C6H4ClNO2 [P1], at 3 GPa
functional: r²SCAN+D3(BJ)
remark: without LO-TO splitting
highest optical phonon frequency at Γ: 3243 cm-1

Ba3SSe2 [C2/c], on the lattice of Pb3SSe2
functional: hybrid DFT (HSE06)
computed band gap E_g: 2.30 eV

Heusler YAg₂In
functional: hybrid DFT (HSE06)
electronic DOS in a window of about ±0.4 eV centered on the Fermi energy: 0.287 states/eV per atom

In2GaAlP4 [P3m1], at 4 GPa
functional: DFT (r2SCAN)
computed smallest valence-to-conduction band gap at the same k-point: 1.262 eV

ZrPd₂P₂ [P-3m1, no. 164]
functional: M11-L
electronic DOS in a window of about ±0.2 eV centered on the Fermi energy: 0.677 states/eV per atom

Cs₂SbOF₅ [I4mm, no. 107]
functional: evGW0@r²SCAN
computed band gap E_g: 7.24 eV

BiGeTe2 [R-3m]
functional: DFT (PBEsol)
cell volume per atom: 28.6 Å^3/atom

SrAl₂S₄ [I422, no. 97], +1.6% (110) biaxial strain
functional: DFT (PBEsol)
ε_s: 9.7

FeSi2 [P4/mmm]
functional: hybrid DFT (HSE06)
min. optical phonon freq. at Γ (imag. as negative): 231.3 cm-1

SnGeSe4 [C2], -3% uniaxial strain along [100], other dimensions held
functional: LMBJ
computed band gap E_g: 2.26 eV

NbNi3 [Pmmn], -1% uniaxial strain along [010]
functional: r²SCAN+rVV10
cell volume per atom: 11.9 Å^3/atom
experiment: unstrained NbNi3 (Pmmn): volume = 12.32 Å³/atom (diffraction)

GaAl2As3 [I-4m2], on the lattice of GaAl2P3
functional: DFT (r2SCAN)
⟨d_NN⟩: 2.366 Å
⟨d_NN⟩ (As site, 4-fold coordination): 2.367 Å

SrZrAsPO8 [Cm]
functional: DFT (PBEsol)
remark: doubtful
m_h* (harmonic average over directions): 4.696 m_e

Cd₃STeSe [Cm, no. 8]
functional: PBEsol+D3
remark: doubtful: it includes the strain energy of another functional's geometry
energy relative to the composition-weighted average of Cd₃STe₂ and Cd₃SSe₂ in their P3m1 forms: 3.924 meV/atom

Li2CdSnBr6 [R3], -0.75% biaxial strain in the (10-10) plane
functional: rev-vdW-DF2
E_strain: 0.352 meV/atom
average in-plane stress (σ_xx + σ_yy)/2 (tensile > 0): -0.273 GPa

Na₂HgS₂ [I4/mmm, no. 139]
functional: SCAN
m_e*: 0.37 m_e

K₃H₂F [P-3m1, no. 164]
functional: PET-MAD-S 1.6 (machine-learned potential)
cell volume per atom: 20.9 Å^3/atom

CaHfO₃ [R-3c, no. 167]
functional: DFT (PBEsol)
min. optical phonon freq. at Γ (imag. as negative): -123.4 cm-1

TiTa₂Ru₅Al₂ [P4/mmm, no. 123]
functional: MACE-MPA-0 (machine-learned potential)
E_form: -0.63 eV atom⁻¹

B1 CaO, shear strain of +5.4% between the [110] and [001] directions
functional: hybrid DFT (HSE06)
computed smallest valence-to-conduction band gap at the same k-point: 5.622 eV
E_strain: 10.18 meV/atom
shear stress σ_s: 4.377 GPa
experiment: unstrained CaO (NaCl type, Fm-3m): smallest direct gap = 6.88 eV (single crystal, 2 K, direct gap at X point)

YHfCu [P4/nmm, no. 129]
functional: optB88-vdW
cell volume per atom: 22.2 Å^3/atom

CdRhPdZn [F-43m, no. 216]
functional: hybrid DFT (HSE06)
computed band gap E_g: 0.00 eV

LuNa2GaS4 [I-4]
functional: DFT (PBEsol)
stiffness matrix element C33: 22.94 GPa
stiffness matrix element C44: 12.43 GPa
Poisson's ratio (Hill): 0.382
longitudinal sound velocity v_l (polycrystalline): 3.232 km/s
transverse elastic wave velocity in the polycrystal: 1.410 km/s
θ_D^el: 161.4 K

MnPd₃ [Pm-3m, no. 221], at the lattice parameters of MnNi₃
functional: DFT (PBEsol)
electronic DOS in a window of about ±0.2 eV centered on the Fermi energy: 0.958 states/eV per atom
average Fermi velocity: 3.339 10⁵ m/s
near-E_F spin polarization: 49.13 %
maximum spin magnetic moment on a single atom: 3.122 Bohr magnetons
experiment: unstrained MnPd3 (tetragonal, I4/mmm): ordered moment = 4.1 μB (for Mn, 77 K)

CuPtAgAl [F-43m, no. 216]
functional: DFT (PBEsol)
E_form: -0.31 eV atom⁻¹

Hf5ZrO3 [P31m]
functional: DFT (PBEsol)
min. optical phonon freq. at Γ (imag. as negative): 91.97 cm-1

CaF2-type NiSi₂, +2% [110] uniaxial strain
functional: DFT (PBEsol)
electronic DOS in a window of about ±0.2 eV centered on the Fermi energy: 0.297 states/eV per atom
average Fermi velocity: 6.529 10⁵ m/s
direction-averaged Drude plasma frequency: 5.559 eV
directionally averaged resistivity–mean free path product: 12.77 10⁻¹⁶ Ω m²
E_strain: 1.957 meV/atom
uniaxial stress (tension positive): 2.687 GPa
experiment: unstrained NiSi2 (Fm-3m): plasma energy = 4.6 eV

Hf₂ZrAl₃ [Cmmm, no. 65], at the lattice parameters of Hf₂ZrIn₃
functional: OFR2
electronic DOS in a window of about ±0.2 eV centered on the Fermi energy: 0.743 states/eV per atom

In₄GeBi₂S [I-42m, no. 121], at the lattice parameters of In₄GeSb₂S
functional: DFT (r2SCAN)
remark: without LO-TO splitting
highest optical phonon frequency at Γ: 219 cm-1

ordered In₀.₅Al₀.₅P [I-42d, no. 122], -3% (001) biaxial strain
functional: GFN1-xTB (tight binding)
cell volume per atom: 23.1 Å^3/atom

rock-salt CdS [Fm-3m, no. 225], +0.5% (110) biaxial strain
functional: DFT-LDA
remark: without LO-TO splitting
highest optical phonon frequency at Γ: 146 cm-1
experiment: CdS (F-43m): highest zone-centre phonon = 246 cm⁻¹ (film, 4.1 nm, 100 K, in situ resonant Raman)

CsNaHgSe₂ [I-4m2, no. 119]
functional: DFT (PBEsol)
θ_D^el: 155.0 K